DFT results

PBE0@PBE predicts that hexagonal zinc telluride(101̄0) surface (No. 186) (14.8 Å thick layer) has a theoretical band gap of 3.18 eV. In experiments on ZnTe (P63mc), the band gap is 2.3 eV (nanostructure, micro-photoluminescence of single nanowires at room temperature). TPSS predicts that rutile HfO2 (P42/mnm) has a theoretical band gap of 4.10 eV. Measurements on HfO2 (amorphous) find a band gap of 5.7 eV (electron energy loss spectroscopy). hybrid DFT (HSE06) predicts that B1 yttrium(III) nitride(110) surface (6.9 Å thick layer) has a theoretical band gap of 1.71 eV. Measurements on bulk YN (Fm-3m) find a band gap of 1.5 eV. LDA (VWN) predicts that monoclinic TaNbAs₃P (No. 8) has a theoretical band gap of 0.00 eV. HSE06@PBE gives a two-dimensional structure of rhombohedral HfZr₂Se₆ (No. 148) (3 monolayers) a theoretical band gap of 1.28 eV. DFT (LDA) gives zinc-blende indium monophosphide (No. 216) a theoretical band gap of 0.44 eV. Measurements on it find a band gap of 1.3 eV (300 K). B3LYP predicts that ZrTiO4 (Cmmm) has a theoretical band gap of 3.97 eV. Experimentally, ZrTiO4 (alloy, Pbcn) has a band gap of 3.65 eV (diffuse reflectance at room temperature). DFT-PBE predicts that chalcopyrite lithium indium ditelluride has a theoretical band gap of 1.41 eV. Experimentally, LiInTe2 (I-42d) has a band gap of 1.46 eV (chalcopyrite).